We ran DFT (PBE) on TiSiO₄ (Cmmm, No. 65) (remark: without LO-TO splitting) and found that its ω_max(Γ) is 827 cm⁻¹. We ran EAM (force field) on Al₂Cu₄Ni (R3m, No. 160) (remark: doubtful: it relaxed to a cell whose proportions differ from the given one's by over 8%) and found that its Voigt–Reuss–Hill shear modulus is 22.14 GPa, its isotropic Young's modulus in the Voigt–Reuss–Hill (VRH) scheme is 60.76 GPa, its C11 is 114.9 GPa, its C12 is 60.88 GPa, its C13 is 52.87 GPa and its C33 is 154.0 GPa. When Hg₂STe (P-4m2, No. 115) (-1% (001) biaxial strain) is calculated with DFT (r2SCAN), the E_strain is 0.780 meV per atom and the mean in-plane normal stress in the tension-positive convention is -0.411 GPa. When antifluorite Li₂Te (+1.5% [001] uniaxial strain) is calculated with PBEsol+D3(BJ), the volume is 21.4 Å³ per atom. In experiments on unstrained Li2Te (Fm-3m), the volume is 22.93 Å³/atom (diffraction). When NiPd₂PtSi₄ (Pm, No. 6) (-0.75% (001) biaxial strain) is calculated with DFT (PBEsol), the longest Si bond length in the first coordination shell is 2.822 Å and the out-of-plane strain normal to (001) is 0.812 %. We ran rev-vdW-DF2 on Sn₃PtS₇Se (P3m1, No. 156) and found that its volume is 22.4 Å³ per atom. We ran WC on InBeP (P4/nmm) (on the lattice of LiBeP) and found that its electronic DOS in a window of about ±0.2 eV centered on the Fermi energy is 0.433 states/eV per atom. When a sheet of TaSe2 is calculated with WC, the E_vac − EF is 5.43 eV. We ran DFT (PBE) on Sr2ScTe3F (I4mm) (at 3 GPa) and found that its calculated min. direct gap is 0.645 eV. We ran DFT (PBE) on ScAs (F-43m, No. 216) (remark: without LO-TO splitting) and found that its ω_max(Γ) is 240 cm⁻¹. We ran DFT (PBE) on zinc-blende CdTe (F-43m, No. 216) (+1.2% [110] uniaxial strain) and found that its volume is 36.0 Å³ per atom. As measured, unstrained CdTe (F-43m) has a volume of 34.01 Å³/atom (diffraction). We ran PET-OMAD-S (machine-learned potential) on Ga₂AlP₂As (Imm2, No. 44) and found that its ΔHf is -0.41 eV atom⁻¹. We ran DFT (PBE) on Y3Sc3InN7 (R3m) (+1.5% uniaxial strain along [0001]) and found that its a-axis lattice constant is 3.338 Å, its c-axis length is 57.58 Å, its crystal density is 5.510 g/cm³, its average nearest-neighbor distance ⟨dNN⟩ is 2.349 Å, its minimum first-shell coordination distance d_min of In is 2.372 Å and its longest In bond length in the first coordination shell is 2.372 Å. We ran optB88-vdW on Al₇GaAs₄Sb₄ (Cm, No. 8) and found that its hole eff. mass (directional harmonic avg.) is 0.200 m₀. When Sn₃GeSi₂N₈ (Pm, No. 6) is calculated with DFT (PBE), the calculated min. direct gap is 1.266 eV. When In3GaNSb3 (Pmm2) is calculated with r2SCAN+rVV10, the electronic DOS in a window of about ±0.2 eV centered on the Fermi energy is 0.172 states/eV per atom. When BiPtSb (R3, No. 146) (-0.5% (0001) biaxial strain) is calculated with DFT (r2SCAN), the out-of-plane strain normal to (0001) is 0.522 %. We ran DFT (PBEsol) on TiTaBa₂O₆ (P4/mmm, No. 123) and found that its electronic DOS in a window of about ±0.2 eV centered on the Fermi energy is 0.209 states/eV per atom. We ran PBE+D3(BJ) on Ti₃NaSe₆ (P-3m1, No. 164) and found that its crystal density is 5.209 g/cm³, its average nearest-neighbor distance ⟨dNN⟩ is 2.585 Å, its a-axis lattice constant is 3.536 Å, its c-axis length is 18.85 Å and its Na-site bond length averaged over the 6 nearest neighbours is 2.881 Å. When Nb₃Te₄ (P6₃/m, No. 176) is calculated with MACE-MPA-0 (machine-learned potential), the ΔHf is -0.50 eV atom⁻¹. We ran DFT (PBEsol) on SnGaC₂ (R-3m, No. 166) (at 7.5 GPa) and found that its electronic DOS in a window of about ±0.2 eV centered on the Fermi energy is 0.429 states/eV per atom and its mean magnitude of the group velocity on the Fermi surface is 6.462 10⁵ m/s. When FeB-type HfSi is calculated with rev-vdW-DF2, the electronic DOS in a window of about ±0.2 eV centered on the Fermi energy is 0.230 states/eV per atom. When 2H-MnBaO₃ (P6₃/mmc, No. 194) is calculated with PBEsol+U, the largest atomic spin magnetic moment is 3.047 Bohr magnetons. Measurements on MnBaO3 (P63/mmc) find an ordered moment of 1.31 μB (for Mn, 1.7 K, neutron powder diffraction). We ran DFT (PBE) on B2 NiMn (Pm-3m) (remark: doubtful: it includes the strain energy of another functional's geometry) and found that its ΔHf is 0.00 eV atom⁻¹. When Ga₄TeSe₃ (P3m1, No. 156) is calculated with PBE+D3(BJ), the hole eff. mass (directional harmonic avg.) is 0.150 m₀, the Voigt–Reuss–Hill shear modulus is 18.71 GPa, the isotropic Young's modulus in the Voigt–Reuss–Hill (VRH) scheme is 46.63 GPa, the C11 is 86.20 GPa and the C12 is 23.55 GPa. We ran DFT (LDA) on zinc-blende ScN (remark: doubtful: it includes the strain energy of another functional's geometry) and found that its total energy with respect to the NaCl-type structure is 410.6 meV per atom. We ran DFT (r2SCAN) on Re₂S₃Te (P3m1, No. 156) and found that its electronic DOS in a window of about ±0.2 eV centered on the Fermi energy is 0.570 states/eV per atom, its spin polarization P close to the Fermi level is 31.88 % and its largest atomic spin magnetic moment is 0.693 Bohr magnetons. We ran DFT (PBEsol) on CaMg9Co2 (P6/mmm) and found that its ΔHf is 0.11 eV atom⁻¹. When zinc-blende GaN (F-43m) is calculated with DFT (r2SCAN), the volume is 11.4 Å³ per atom. In experiments on GaN (P63mc), the volume is 11.52 Å³/atom (diffraction). We ran DFT (PBE) on Mn₃CoFe₃ (Cm, No. 8) (-0.5% (100) biaxial strain) (remark: doubtful) and found that its electronic DOS in a window of about ±0.2 eV centered on the Fermi energy is 1.514 states/eV per atom. When BeCd₂MgTe₄ (Cm, No. 8) is calculated with PBE0@PBE, the calculated min. direct gap is 2.729 eV. When NiCoRuGe₆ (Imm2, No. 44) (in the unit cell of RuCoNiSi₆) is calculated with DFT (PBE), the calculated band-gap energy is 0.00 eV.